DFT results

CoPtNi (P3m1)
functional: SevenNet-0 (machine-learned potential)
remark: not the ground state
energy of formation: 0.05 eV/atom

face-centered cubic niobium
functional: PW91
density of states within about 0.2 eV of the Fermi level: 1.546 states/eV per atom
mean Fermi velocity: 4.896 10⁵ m/s

In₂TeSe, two-dimensional structure, +2% in-plane uniaxial strain perpendicular to the shortest lattice vector
functional: PW91
remark: doubtful
ionization energy: 5.40 eV

FeCo (R-3m), starting model isostructural with CuPt
functional: PBE
volume: 11.3 Å³/atom
experiment: FeCo (Pm-3m): volume 11.66 Å³/atom (diffraction)

MoIrO₄ (Cmmm), pressure: 20 GPa
functional: PBE
remark: not the ground state
longest distance from O to its first shell of neighbours: 1.989 Å
change in volume: -6.632 %

MoWS₃Se, two-dimensional structure, uniaxially strained in-plane by +1.6%, normal to a shortest lattice vector, remaining dimensions unchanged
functional: PBEsol
mean electron mass: 0.39 m_e

stannite copper cadmium tin selenide, uniaxially strained by +1% along [110]
functional: PET-MAD-S 1.6+D3(BJ) (machine-learned potential)
energy relative to the unstrained cell: 0.414 meV/atom
uniaxial stress, positive in tension: 0.561 GPa

CoZnTe2 (P-4m2), +1.5% biaxial strain in the (001) plane
functional: r2SCAN
net moment: 0.00 μB/atom